Computed values

InGaAlP3 in P3m1 by PBEsol -> effective mass of electrons 0.13 m_e
rock salt BaS(1 1 0) in Fm-3m, #225, 17.8 Å film by LDA -> electron affinity χ 2.53 eV [experiment: BaS (cubic, Fm-3m): electron affinity = 0.84 eV (800 K)]
WSeTe, sheet by PBE (remark: doubtful) -> ionization potential (IP) 4.60 eV
rock salt SnTe(0 0 1), 6.3 Å film by WC -> calculated smallest valence-to-conduction band gap at the same k-point 0.532 eV [experiment: bulk SnTe (NaCl type, Fm-3m): band gap = 0.18 eV (at L)]
cubic Hf3N4 by PBE -> unit cell dimension a 6.711 Å [experiment: a = 6.701 Å (powder X-ray diffraction)]
wurtzite InSb in P63mc by PBE -> unit cell dimension a 4.681 Å, c-axis length 7.699 Å [experiment: InSb (P63mc): a = 4.571, c = 7.522 Å (nanostructure, X-ray diffraction)]
cubic Laves phase HfZn2, neutral point defect B_i, 24-atom cell, Zn-rich by PBEsol -> E_f 1.39 eV
ordered Ta0.75Nb0.25C in Pm-3m, #221 by LAK -> formation energy -0.66 eV per atom